First-principles data

| Crystal | Space group | System | Functional | Remark | Result | expt. |
|---|---|---|---|---|---|---|
| Bi7AsTe4 | P3m1 | - | revPBE+D3(BJ) | - | DOS near EF (about ±0.4 eV) 0.469 states/eV per atom | - |
| Fe2AsO5 | Imma | - | DFT (PBEsol) | - | density 4.588 g cm⁻³; ⟨dNN⟩ 1.835 Å; cell parameter a 5.533 Å; lattice parameter b 5.534 Å; cell parameter along the c axis 12.61 Å; average As-site bond length (4 nearest neighbors) 1.705 Å | - |
| zinc-blende Si0.5Ge0.5 | F-43m | - | DFT (PBEsol) | - | energy relative to the Pmma phase 8.22 meV/atom | - |
| SrAl2HfO6 | Imm2 | ε_biax = +0.8% in the (001) plane | DFT (PBE) | - | volume 11 Å^3/atom | - |
| ordered Ge0.25Si0.75O2 | C2/m | - | DFT (PBEsol) | - | lowest zone-centre optic mode frequency (negative when imaginary) 200.9 cm^-1; average high-frequency dielectric constant 3.666; orientationally averaged refractive index in the long-wavelength limit 1.915 | - |
| NaH2As3O9 | P-1 | ε_biax = +0.5% in the (001) plane | DFT (PBEsol) | - | theoretical lowest direct bandgap 2.771 eV | - |
| ordered NiGe0.5Si0.5 | P2_1/m | ε_biax = -1.6% in the (100) plane | DFT (PBEsol) | doubtful | E_strained − E_unstrained 3.944 meV/atom | - |
| PbSi3CGe3 | R3m | at 6 GPa | DFT (r2SCAN) | - | DOS near EF (about ±0.2 eV) 0.122 states/eV per atom | - |
| Mo | Im-3m | - | DFT (LDA) | - | volume 15 Å^3/atom | volume 15.57 Å³/atom (diffraction) |
| ZrMoN2 | P-6m2 | ε_biax = -0.5% in the (0001) plane | DFT (PBEsol) | - | lowest zone-centre optic mode frequency (negative when imaginary) 133.6 cm^-1 | - |
| ordered Si0.5Sn0.25Ge0.25 | P-4m2 | - | MACE-MPA-0 (machine-learned potential) | - | formation enthalpy 0.1 eV/atom | - |
| ordered Ga0.5Al0.5P | P3m1 | - | DFT (PBE) | - | density 3.157 g cm⁻³; ⟨dNN⟩ 2.381 Å; cell parameter a 3.884 Å; cell parameter along the c axis 6.388 Å; average P-site bond length (4 nearest neighbors) 2.384 Å | - |
| LiNbO3-type ZnTiO3 | - | - | DFT (PBEsol) | - | volume 10 Å^3/atom | - |
| InGa2AlO6 | R3 | ε_biax = -1.5% in the (0001) plane | DFT (PBEsol) | - | CBM effective mass 0.25 m_e | - |
| CoFePd3Ni3 | P-4m2 | - | DFT (PBE) | - | net magnetic moment μ 1.0 μB per atom | - |
| pyrochlore Lu2Mn2O7 | - | - | r2SCAN+rVV10 | doubtful: it includes the strain energy of another functional's geometry | formation enthalpy -3.0 eV/atom | - |
| BiRuO3 | P4mm | - | DFT (LDA) | - | formation enthalpy -1.2 eV/atom | - |
| InBNAs | R3m | - | DFT (PBEsol) | - | formation enthalpy -0.1 eV/atom | - |
| ordered Ge2.5Si0.5N4 | F-43m | +4.5% [111] uniaxial strain | PET-OMat-S (machine-learned potential) | - | volume 10 Å^3/atom | - |
| PbSrHf2O6 | P4/mmm | pressurized to 12 GPa | PW91 | - | theoretical band gap 3.5 eV | - |
| CoAuSn8 | C222 | - | SevenNet-0 (machine-learned potential) | without LO-TO splitting | maximum zone-center phonon frequency (no LO-TO splitting) 161 cm^-1 | - |
| Cu2ZnSiSe4 | P-3m1 | - | PBE+D3(BJ) | - | formation enthalpy 0.0 eV/atom | - |
| ordered In0.8Al0.2P | Cm | - | DFT (PBEsol) | - | density 4.383 g cm⁻³; ⟨dNN⟩ 2.472 Å; cell parameter a 13.58 Å; lattice parameter b 4.099 Å; cell parameter along the c axis 10.03 Å; lattice parameter β (conventional cell) 119.5 degrees | - |
| Zn2AsI | R3m | - | PET-OMat-S (machine-learned potential) | doubtful: it relaxed to a cell whose proportions differ from the given one's by over 8% | bulk modulus B 25 GPa | - |
| SiO2 | C2/c | +3% uniaxial strain along [001], other dimensions held | DFT (PBE) | - | ⟨dNN⟩ 1.624 Å; minimum first-shell distance around O 1.621 Å; maximum first-shell O–neighbour separation r_max 1.628 Å | - |
| GdCu8P4 | I4/m | - | PBE+U | - | net magnetic moment μ 0.5 μB per atom | - |
| Sn2Ge2SeTe3 | Pm | ε_biax = -0.5% in the (001) plane | rev-vdW-DF2 | - | volume 29 Å^3/atom | - |
| SrSnO3 | P4/mbm | - | HSE06@PBE | - | theoretical band gap 2.8 eV | SrSnO3 (Pnma): band gap 4.16 eV |
| Hf2ZrSiO8 | R3m | - | DFT (PBEsol) | - | formation enthalpy -3.1 eV/atom | - |
| Li2TaSbO6 | C2/m | - | DFT (LDA) | doubtful | directional harmonic mean hole mass ⟨1/mh*⟩⁻¹ 2.646 m_e | - |
| NbReSSe3 | P3m1 | - | PBE+D3(BJ) | - | volume 20 Å^3/atom | - |
| W5MoN6 | P3m1 | - | PET-OMAD-S (machine-learned potential) | without LO-TO splitting | maximum zone-center phonon frequency (no LO-TO splitting) 777 cm^-1 | - |